{"formula": "C15 LaRu2", "sg": "Fd-3m", "xc": "r2SCAN meta-GGA", "remark": "the magnetic order is undecided", "magnetization M [μ_B/atom]": 0.1}
{"formula": "InLa6N3", "sg": "Amm2, No. 38", "xc": "DFT (PBE)", "average volume per atom [Å^3/atom]": 25}
{"formula": "KAs4O6I", "sg": "P6/mmm, No. 191", "measured": "volume 18.45 Å³/atom (diffraction)", "xc": "optB86b-vdW", "average volume per atom [Å^3/atom]": 18}
{"formula": "BaPtAs", "sg": "P-6m2", "case": "(11-20) surface", "xc": "r2SCAN meta-GGA", "surface formation energy [J/m^2]": 0.8}
{"formula": "Al2NiCo", "sg": "Fm-3m, No. 225", "xc": "r2SCAN meta-GGA", "volumetric mass density [g/cm^3]": 6.09, "energy relative to the most stable decomposition products [meV/atom]": -8, "cohesive energy E_c [eV per atom]": 4.75, "electronic density of states at the Fermi level N(E_F) [per eV per atom]": 0.21}
{"formula": "Pd deposited on −2%-strained Pd(100) at 450 K and 0.1 ML/s", "xc": "VASP (PBE)", "adatom diffusion barrier on a flat terrace [eV]": 0.698, "log₁₀(N_isl/cm⁻²)": 12.28, "relative exposed seed area (1 ML deposited) [%]": 29.4, "share of atoms swapped into the seed layer [%]": 0.0}
{"formula": "MoS2: monolayer MoS2 with 3 O and 1 Si added, structure b901be", "xc": "r2SCAN meta-GGA", "total energy change from the initial state [eV]": -0.77}
{"formula": "Pt3Pd/Ir(111) surface (T = 50 °C)", "xc": "VASP (RPBE)", "d-band center [eV]": -2.36, "E_exch with layer 2 (minimum) [eV]": 0.44, "M–CO stretching frequency of atop CO [cm-1]": 488, "desorption temperature [K]": 326, "θ_CO [ML]": 0.29}
{"formula": "MoSe2 containing 10^18.5 Nb atoms/cm³, grown at 1100 °C and anion richness 0.7 (0 = anion-poor, 1 = anion-rich)", "xc": "VASP (PBEsol with hybrid band edges)", "log10 of the hole concentration in cm⁻³": 17.67, "dopant supersaturation [eV]": -1.19}
{"formula": "GaMg2SbO6", "sg": "R3, No. 146", "case": "(11-20) slab, against: GaAs", "xc": "r²SCAN+rVV10", "IE (semilocal DFT) [eV]": 8.32, "semilocal electron affinity χ = E_vac − E_C [eV]": 4.84}
{"formula": "CsSiHSe", "sg": "C2/m, No. 12", "xc": "r²SCAN+rVV10", "E_f [eV per atom]": -0.7}
{"formula": "Na2SiTeO6", "sg": "P-1", "xc": "DFT (PBE)", "computed energy gap [eV]": 2.4}
{"formula": "lithium metagermanate", "sg": "Cmc21, No. 36", "measured": "optical gap 6.0 eV", "xc": "HSE06 hybrid DFT", "computed energy gap [eV]": 5.7}
{"formula": "Pd supported on Rh-covered Ag(111) under an external strain of −1.5%", "xc": "Our DFT code (PBE)", "d-band center [eV]": -1.95, "E_exch with layer 2 (minimum) [eV]": -0.12, "height of OH above the scaling line [eV]": -0.12, "η_ORR [V]": 1.23}
{"formula": "IrBa2I2", "sg": "R-3m, No. 166", "xc": "rev-vdW-DF2", "remark": "the magnetic order is undecided", "maximum atomic magnetic moment μ_max [μ_B]": 0.99, "μ_0M [T]": 0.06, "absolute value of the spin polarization at E_F [%]": 100, "energetic preference for ferromagnetism over the lowest-lying alternative ordering [meV per magnetic atom]": 0.0}
{"formula": "Er2TeS2", "sg": "Immm", "xc": "r²SCAN+rVV10", "average volume per atom [Å^3/atom]": 29}
{"formula": "0.66 µm of Al3InP4, doped to 1e15 cm⁻³", "xc": "diode avalanche simulation with ionisation coefficients from HSE06-matched PBE bands and PBE phonons", "V_(BR) [V]": 46.9}
{"formula": "Ga3PtCo", "sg": "P3m1, No. 156", "xc": "the learned potential PET-OMATPES, at its own relaxed structure and not DFT's", "MLIP-relaxed volume [Å^3/atom]": 14.83, "E_f (MLIP energies, MLIP-relaxed geometries) [eV per atom]": -0.420, "MLIP energy above competing phases (MLIP-relaxed structures) [meV/atom]": 43}
{"formula": "AlN: AlN with 1 C and 2 O added, and 2 N removed, structure 9aacb7", "xc": "Our DFT code (PBEsol)", "total energy change from the initial state [eV]": -0.40}
{"formula": "ZnO, doped with 10^15 cm⁻³ Ag, grown at 800 °C with anion share 1", "xc": "Our DFT code (r²SCAN)", "position of the Fermi level at 300 K [eV]": 0.397, "acceptor binding energy [eV]": 0.533, "log₁₀ of the solute saturation concentration in cm⁻³": 18.21, "dopant supersaturation [eV]": -0.749}
{"formula": "ZrMgSi", "sg": "P4/nmm, No. 129", "xc": "r²SCAN+rVV10", "E_f [eV per atom]": -0.5}
{"formula": "sodium hexafluorobismuthate", "sg": "R-3, No. 148", "xc": "r²SCAN+rVV10", "E_f [eV per atom]": -2.4}
{"formula": "LaZrPt", "sg": "P4/nmm", "xc": "r2SCAN meta-GGA", "volumetric mass density [g/cm^3]": 9.08, "energy relative to the most stable decomposition products [meV/atom]": -39, "cohesive energy E_c [eV per atom]": 6.01, "electronic density of states at the Fermi level N(E_F) [per eV per atom]": 0.78}
{"formula": "NbC/(AlN)_9/GaN at ε = −0.5% with In in layer 4 of the channel", "xc": "Our DFT code (LDA)", "remark": "planes in order from the GaN", "sheet electron density [10¹²/cm²]": 12.1, "smallest buckling of any nitride plane [Å]": 0.56, "depth of the 2DEG [Å]": 7.65, "subband splitting ΔE [eV]": 1.05}
{"formula": "sodium trisilicate", "sg": "C2/c, No. 15", "xc": "r2SCAN meta-GGA", "E_f [eV per atom]": -2.7}
{"formula": "LuO(OH)", "sg": "Pmn21", "xc": "r2SCAN meta-GGA", "average volume per atom [Å^3/atom]": 11}
{"formula": "GaAlAsP", "sg": "P3m1", "xc": "HSE06 hybrid DFT", "computed energy gap [eV]": 1.9}
{"formula": "Rh2LaB2", "sg": "Fddd, No. 70", "case": "(111) slab", "xc": "PET-MAD, on a structure that it relaxed and DFT didn't", "C adsorption energy from a machine-learned potential (structure relaxed with the same potential) [eV]": 1.83}
{"formula": "GaN, doped with 10^15.6 cm⁻³ Mg, grown at 750 °C with anion share 0", "xc": "Our DFT code (r²SCAN)", "position of the Fermi level at 300 K [eV]": 0.269}
{"formula": "BeThAsN", "sg": "P4/nmm, No. 129", "xc": "HSE06+D3", "computed energy gap [eV]": 1.1}
{"formula": "RuTaH", "sg": "Pmma, No. 51", "case": "(001) slab", "xc": "r²SCAN+rVV10", "electron work function [eV]": 4.2}
{"formula": "Al2Li6GeO8", "sg": "P-1, No. 2", "xc": "r2SCAN meta-GGA", "average volume per atom [Å^3/atom]": 10}